Q: What does PET-MAD-S 1.6 (machine-learned potential) give for ordered Lu2In2Al0.5Ga0.5N5 [Pm, no. 6]?
A: The bulk modulus is 195 GPa.

Measurements on RuGa (Pm-3m) find a = 3.01 Å (diffraction).
Task: estimate the r2SCAN meta-GGA result for B2 RuGa.
Answer: density 10.50 g/cm³, mean distance to the nearest neighbour 2.598 Å, lattice constant a 3.000 Å and mean distance from the Ru site to its 8 nearest neighbours 2.598 Å

Q: What does rVV10 give for Mo3CrS4Se4 [P3m1, no. 156] (uniaxial [11-20] strain of +1.6%, laterally clamped)?
A: The mean distance to the nearest neighbour is 2.464 Å, the shortest distance from Mo to its first shell of neighbours is 2.435 Å and the longest distance from Mo to its first shell of neighbours is 2.567 Å.

Q: What does revPBE give for Ga3P2As [I-4m2, no. 119]?
A: The formation energy is -0.4 eV per atom.

Task: estimate the DFT-LDA result for HfNbV2O8 [P2/m].
Answer: magnetic moment 0.2 μB per atom

Task: estimate the DFT (PBEsol) result for Y3Si6N11 [P4bm] (+3% biaxial strain in the (001) plane, other dimensions held).
Answer: hole mass (harmonic mean over directions) 1.915 m_e, energy relative to the unstrained cell 24.45 meV/atom and mean in-plane stress, positive in tension 10.67 GPa

Task: estimate the DFT (PBE) result for 6R-CaGe2 [R-3m, no. 166].
Answer: elastic constant C44 36.97 GPa, Poisson's ratio (Hill average) 0.236, longitudinal speed of sound in a polycrystal 4.646 km/s, transverse speed of sound in a polycrystal 2.731 km/s and elastic Debye temperature 312.3 K

Q: What does revTPSS give for Fe2CoNi [P4/mmm]?
A: The magnetic moment is 1.8 μB per atom.

Task: estimate the TPSS result for SrHF [F-43m, no. 216].
Answer: hole mass (harmonic mean over directions) 5.683 m_e

Q: What does SCAN give for ordered Zr0.5Ti0.5Si [Pmmn, no. 59] (remark: doubtful: it includes the strain energy of another functional's geometry)?
A: The formation energy is -0.6 eV per atom.

Q: What does rigid-ion Morse (force field) give for GeZr4O10 [I4/mmm] (at 12 GPa)?
A: The volume is 10 Å³ per atom.

Task: estimate the HSE06@PBE result for Li2TaNbO6 [C2] (+1% uniaxial strain along [001]).
Answer: computed smallest direct gap 5.889 eV

Task: estimate the DFT (PBEsol) result for Fe2NF2Cl [Pmmm, no. 47] (remark: not the ground state).
Answer: volume 12 Å³ per atom

Q: What does r2SCAN meta-GGA give for Ni2Ge [P6_3/mmc, no. 194] (pressurized to 4.5 GPa)?
A: The density of states within about 0.2 eV of the Fermi level is 0.571 states/eV per atom.

Task: estimate the DFT-LDA result for As2InB3N6 [P3m1, no. 156].
Answer: density of states within about 0.4 eV of the Fermi level 0.215 states/eV per atom

Q: What does PET-MAD-S 1.6+D3(BJ) (machine-learned potential) give for Ga5Al2P2As5 [R3m, no. 160]?
A: The formation energy is -0.5 eV per atom.

Q: What does r2SCAN meta-GGA give for rhombohedral GaLaO3 [R-3c] (+1.2% biaxial strain in the (0001) plane)?
A: The lowest optical phonon at the zone centre (negative if imaginary) is 58.91 cm⁻¹.

Task: estimate the PBE+D3 result for Mg3Zn4O7 [R3m] (R3m order with 14% unlike pairs).
Answer: computed smallest direct gap 1.338 eV

Task: estimate the HSE06@PBE result for a 2D form of SbAsN2 (biaxial in-plane strain ε = +1.5%).
Answer: computed smallest direct gap 2.654 eV

Q: What does DFT (PBEsol) give for ordered In0.25Ga0.75As0.75P0.25 [Amm2, no. 38]?
A: The formation energy is -0.3 eV per atom.

Task: estimate the DFT (PBE) result for ordered Cd0.5Zn0.5S0.75Se0.25 [P3m1, no. 156].
Answer: bulk modulus 56 GPa

Task: estimate the DFT (PBEsol) result for Mo3Al5 [P4/mmm, no. 123] (shear strain of +4.5% between the [110] and [001] directions).
Answer: density of states within about 0.2 eV of the Fermi level 0.690 states/eV per atom

In experiments on NbN (P-6m2), a = 2.95 Å (WC type, Nb-rich limit of homogeneity range). In experiments on NbN (δ, cubic, Fm-3m), the density is 8.3 g/cm³.
Q: What does DFT (PBEsol) give for WC-type NbN?
A: The lattice constant a is 2.934 Å, the lattice constant c is 2.856 Å, the density is 8.341 g/cm³ and the mean distance to the nearest neighbour is 2.215 Å.

Task: estimate the rev-vdW-DF2 result for a 2D form of WSe2.
Answer: computed band gap 1.6 eV

Task: estimate the DFT (PBEsol) result for Ge2SnTiO6 [P4mm, no. 99].
Answer: electron effective mass 0.47 electron masses

Q: What does PET-MAD-S 1.6+D3(BJ) (machine-learned potential) give for CdHg4S5 [R3m]?
A: The lowest optical phonon at the zone centre (negative if imaginary) is 15.75 cm⁻¹.

Task: estimate the DFT-LDA result for maldonite (Au2Bi).
Answer: density of states within about 0.2 eV of the Fermi level 0.226 states/eV per atom

Task: estimate the DFT (PBE) result for Cu2O [Pn-3m, no. 224] (+3% [111] uniaxial strain).
Answer: lowest optical phonon at the zone centre (negative if imaginary) 62.06 cm⁻¹

Q: What does GFN1-xTB (tight binding) give for ordered W0.25Mo0.75S2 [Pmm2, no. 25] (remark: doubtful: it relaxed to a cell whose proportions differ from the given one's by over 8%)?
A: The hole mass (harmonic mean over directions) is 0.943 m_e, the shear modulus (Hill average) is 27.92 GPa, the Young's modulus (Hill average) is 71.80 GPa and the Poisson's ratio (Hill average) is 0.286.

Task: estimate the SevenNet-l3i5 (machine-learned potential) result for ZrTaNb2N4 [Pmm2, no. 25].
Answer: bulk modulus 293 GPa

Q: What does PET-OMat-S (machine-learned potential) give for Hf3CN2 [P-3m1] (+2% uniaxial strain along [0001], other dimensions held)?
A: The energy relative to the unstrained cell is 6.034 meV/atom and the uniaxial stress, positive in tension is 7.996 GPa.

Task: estimate the SevenNet-l3i5+D3(BJ) (machine-learned potential) result for ordered SrZr0.5Ti0.5O3 [Amm2, no. 38].
Answer: formation energy -3.2 eV per atom